Calculated properties

Formula & Space group & Case & Method & Result & measured \\
\hline
NaSrSbCl6 & P312 & on the lattice of NaCaSbCl6 & DD-RSH-CAM & theoretical minimum vertical band gap 5.404 eV & - \\
Zn$_2$BeMgTe$_4$ & P3m1 & - & r2SCAN0 & theoretical minimum vertical band gap 3.641 eV & - \\
Sn$_2$CdPb$_2$S$_5$ & R$\bar{3}$m & (0001) in-plane biaxial strain of +0.5% & HSE & theoretical minimum vertical band gap 0.654 eV; energy relative to the unstrained structure 0.298 meV atom⁻¹; mean in-plane stress σ$_∥$ (positive = tensile) 0.461 GPa & - \\
Mg$_6$GeO$_8$ & Fm$\bar{3}$m & (001) in-plane biaxial strain of +0.8% & DD-r2SCANH & theoretical minimum vertical band gap 7.932 eV & - \\
Sc$_2$Ca$_3$O$_6$ & I4/mmm & at the lattice parameters of Ca$_3$Al$_2$O$_6$ & r²SCAN & theoretical minimum vertical band gap 3.493 eV & - \\
Ba2ZrSnO6 & P4/mmm & - & DFT-LDA & theoretical minimum vertical band gap 2.574 eV & BaZr0.5Sn0.5O3 (alloy, Pm-3m): band gap 4.2 eV (UV-vis diffuse reflectance at room temperature) \\
C$_{18}$H$_{18}$Cl$_2$N$_2$O$_2$ & P$\bar{1}$ & (010) in-plane biaxial strain of -2% & SOGGA11 & theoretical minimum vertical band gap 3.236 eV & - \\
Cu$_2$BaO$_2$ & I4$_1$/amd & (001) in-plane biaxial strain of +1% & optB86b-vdW & theoretical minimum vertical band gap 1.357 eV & - \\
Al$_3$In$_2$PAs$_4$ & Imm2 & (001) in-plane biaxial strain of +3% & HSE & theoretical minimum vertical band gap 1.767 eV & - \\
C4Se6 & P21/c & - & HSE06+D3(BJ) & theoretical minimum vertical band gap 1.797 eV; median of the energy distribution of optical transitions 4.744 eV & - \\
cubic TaBiBa$_2$O$_6$ & Fm$\bar{3}$m & - & HSE & theoretical minimum vertical band gap 3.707 eV; orientationally averaged effective hole mass (harmonic average) 0.348 m_0 & TaBiBa2O6 (R-3): band gap 3.2 eV (film, 40 nm, optical absorption) \\
TlRb$_2$PO$_4$ & Imm2 & at the lattice parameters of K$_2$TlPO$_4$ & RS-DDH & theoretical minimum vertical band gap 6.477 eV; median of the energy distribution of optical transitions 13.05 eV & - \\
MgCs$_2$Si & Cmcm & - & B3LYP & theoretical minimum vertical band gap 1.132 eV & - \\
B1 quicklime & - & biaxially strained by -3.6% in the (110) plane, cell otherwise fixed & HSE & theoretical minimum vertical band gap 5.581 eV; orientationally averaged effective hole mass (harmonic average) 0.833 m_0; mean in-plane stress σ$_∥$ (positive = tensile) -12.08 GPa & unstrained CaO (NaCl type, Fm-3m): smallest direct gap 6.88 eV (single crystal, 2 K, direct gap at X point) \\
Sc$_2$SeTe$_2$ & R$\bar{3}$m & - & optB88-vdW & theoretical minimum vertical band gap 1.039 eV & - \\
CH$_3$F$_2$NOS & P$\bar{1}$ & under 2 GPa & DD-r2SCANH & theoretical minimum vertical band gap 9.621 eV & - \\
ScRbSSe & R3m & - & SCAN+rVV10 & theoretical minimum vertical band gap 2.543 eV & - \\
PbLa$_2$SrO$_6$ & R$\bar{3}$ & at the lattice parameters of CaLa$_2$PbO$_6$ & r²SCAN & theoretical minimum vertical band gap 3.944 eV & - \\
SnPb$_2$Mg$_2$Se$_5$ & I4/mmm & under 2 GPa & HSE & theoretical minimum vertical band gap 0.492 eV & - \\
TiHfPb$_2$O$_6$ & P4/mmm & - & mBJ & theoretical minimum vertical band gap 2.389 eV & - \\
monoclinic ordered CdS$_{0.2}$Se$_{0.2}$Te$_{0.6}$ & Cm, no. 8 & - & HSE & theoretical minimum vertical band gap 1.222 eV & - \\
ScLuLa$_2$O$_6$ & P$\bar{6}$m2 & - & HSE & theoretical minimum vertical band gap 3.047 eV; orientationally averaged effective hole mass (harmonic average) 1.605 m_0 & - \\
Pb$_3$Sn$_2$Se$_2$Te$_3$ & Imm2 & - & r²SCAN & theoretical minimum vertical band gap 0.298 eV & - \\
ZnHgCd$_2$S$_4$ & Pm & (001) in-plane biaxial strain of -3% & HSE06@PBE & theoretical minimum vertical band gap 1.712 eV & - \\
Sn$_2$H$_2$Cl$_4$ & P2$_1$/c & - & HISS+SOC & theoretical minimum vertical band gap 4.918 eV & - \\
CdH$_{12}$TeO$_9$ & R3 & - & GLLB-SC & theoretical minimum vertical band gap 7.205 eV & - \\
Al$_3$In$_2$P$_4$Sb & Imm2 & - & DD-r2SCANH & theoretical minimum vertical band gap 1.809 eV & - \\
CBrN & R3m & - & HSE06+D3 & theoretical minimum vertical band gap 6.975 eV; G$_H$ 4.32 GPa; E$_{VRH}$ 11.01 GPa; elastic stiffness constant C$_{11}$ 8.98 GPa; elastic stiffness constant C$_{12}$ 3.12 GPa; elastic stiffness constant C$_{13}$ 0.78 GPa & - \\
SrZrO3 & Pnma & - & r²SCAN & theoretical minimum vertical band gap 4.308 eV & - \\
tetragonal calcium titanium oxide perovskite & - & - & WC & theoretical minimum vertical band gap 2.317 eV & CaTiO3 (orthorhombic perovskite, Pnma): smallest direct gap 3.5 eV (Gamma-Gamma, approximate) \\
CAuClSe & Cmcm & -1% biaxial strain in the (010) plane & r2SCAN0 & theoretical minimum vertical band gap 3.884 eV & - \\
α-silver gallium oxide & - & - & HLE16 & theoretical minimum vertical band gap 2.562 eV & AgGaO2 (Pna21): band gap 2.2 eV (powder) \\